Computed values

We ran MEAM (force field) on hcp elemental silver (relaxed from hcp) and found that its average volume per atom is 16.9 Å^3/atom. Experimentally, it has a volume of 17.81 Å³/atom (diffraction).